{"formula": "Ti3Ta5C8", "sg": "R3m", "xc": "DFT-r2SCAN", "formation energy [eV per atom]": -0.9}
{"formula": "GaAlRh2Ir2Ca4", "sg": "C2", "xc": "DFT-r2SCAN", "formation energy [eV per atom]": -0.7}
{"formula": "AgY5", "sg": "P4/mmm", "xc": "MS-PBEl", "remark": "doubtful: it includes the strain energy of another functional's geometry", "formation energy [eV per atom]": -0.1}
{"formula": "Al2InNP2", "sg": "I-4m2", "xc": "MACE-MPA-0+D3(BJ) (machine-learned potential)", "formation energy [eV per atom]": -0.5}
{"formula": "Ni3Mg", "sg": "P-4m2", "xc": "DFT-HSE06", "formation energy [eV per atom]": 0.0}
{"formula": "Ca3SeC3", "sg": "P-6m2", "xc": "DFT-r2SCAN", "formation energy [eV per atom]": -0.8}
{"formula": "InGeI3", "sg": "Cmcm", "xc": "MACE-MPA-0 (machine-learned potential)", "formation energy [eV per atom]": -0.5}
{"formula": "Nb2V3Al", "sg": "R-3m", "xc": "DFT-r2SCAN", "formation energy [eV per atom]": -0.2}
{"formula": "Ir4LaGe6", "sg": "I-42m", "xc": "DFT-HSE06", "remark": "doubtful: it includes the strain energy of another functional's geometry", "formation energy [eV per atom]": -0.6}
{"formula": "GaAlPtAg3", "sg": "Pm", "xc": "WC", "remark": "doubtful: it includes the strain energy of another functional's geometry", "formation energy [eV per atom]": -0.2}
{"formula": "Cu2CaGe", "sg": "P63/mmc", "xc": "DFT-r2SCAN", "formation energy [eV per atom]": -0.3}
{"formula": "Hf5N4", "sg": "I4/m", "xc": "DFT (LDA)", "remark": "doubtful: it includes the strain energy of another functional's geometry", "formation energy [eV per atom]": -2.0}
{"formula": "ZnLaAs2", "sg": "P4/nmm", "xc": "SevenNet-l3i5 (machine-learned potential)", "formation energy [eV per atom]": -0.8}
{"formula": "CuTlS", "sg": "P4/nmm", "case": "free-standing 2D crystal, 1-layer-thick film", "xc": "rVV10", "formation energy [eV per atom]": -0.2}
{"formula": "Ti6C3O2", "sg": "C2/m", "xc": "TM", "remark": "doubtful: it includes the strain energy of another functional's geometry", "formation energy [eV per atom]": -1.6}
{"formula": "LaAlTa2O8", "sg": "Cm", "xc": "MACE-MPA-0+D3(BJ) (machine-learned potential)", "formation energy [eV per atom]": -3.2}
{"formula": "Rh3TiSc2", "sg": "P4/mmm", "xc": "DFT-PBEsol", "formation energy [eV per atom]": -0.9}
{"formula": "Ir2Cr", "sg": "Cmcm", "xc": "SCAN+rVV10", "remark": "doubtful: it includes the strain energy of another functional's geometry", "formation energy [eV per atom]": -0.2}
{"formula": "CsRbRuCl4Br2", "sg": "I-4m2", "xc": "DFT-r2SCAN", "formation energy [eV per atom]": -1.5}
{"formula": "ordered Rb0.5K2.5As", "sg": "P3m1", "xc": "PET-OMAD-S (machine-learned potential)", "formation energy [eV per atom]": -0.3}
{"formula": "benitoite-type BaSi4O9", "xc": "DFT-HSE06", "formation energy [eV per atom]": -3.0}
{"formula": "Cu4Ca2SiGe", "sg": "P-3m1", "xc": "PET-OMAD-S (machine-learned potential)", "formation energy [eV per atom]": -0.3}
{"formula": "ZnMn2C", "sg": "R-3m", "xc": "DFT-r2SCAN", "remark": "doubtful", "formation energy [eV per atom]": -0.1}
{"formula": "TiZr2N", "sg": "P63/mmc", "xc": "PET-OMat-S (machine-learned potential)", "formation energy [eV per atom]": -0.9}
{"formula": "ordered YAs0.75Sb0.25", "sg": "Cmmm", "xc": "PET-MAD-S 1.6 (machine-learned potential)", "formation energy [eV per atom]": -1.7}
{"formula": "InPO4", "sg": "I-4", "xc": "DFT (LDA)", "remark": "doubtful: it includes the strain energy of another functional's geometry", "formation energy [eV per atom]": -2.2}
{"formula": "Al3In4N7", "sg": "I-4m2", "xc": "r2SCAN+rVV10", "formation energy [eV per atom]": -0.7}
{"formula": "Zn4Cu2Y3", "sg": "C2/m", "xc": "DFT-PBEsol", "formation energy [eV per atom]": -0.3}
{"formula": "Zr3HfS6Se2", "sg": "Cm", "xc": "HSE06+D3(BJ)", "formation energy [eV per atom]": -1.8}
{"formula": "ordered GaTe0.5Se0.5", "sg": "C2/m", "case": "free-standing 2D crystal, 1-layer-thick film", "xc": "HSE06+D3(BJ)", "remark": "doubtful: it includes the strain energy of another functional's geometry", "formation energy [eV per atom]": -0.4}
{"formula": "CsH2N", "sg": "P21/m", "xc": "PBEsol+D3(BJ)", "remark": "doubtful: it includes the strain energy of another functional's geometry", "formation energy [eV per atom]": -0.4, "measured": "CsH2N (P4/nmm): formation enthalpy = -118.4 kJ/mol, or -0.3068 eV/atom (powder, 298.15 K, National Bureau of Standards selected thermochemical value)"}
{"formula": "CuLa3SiSe7", "sg": "P63", "xc": "SevenNet-0 (machine-learned potential)", "formation energy [eV per atom]": -1.5}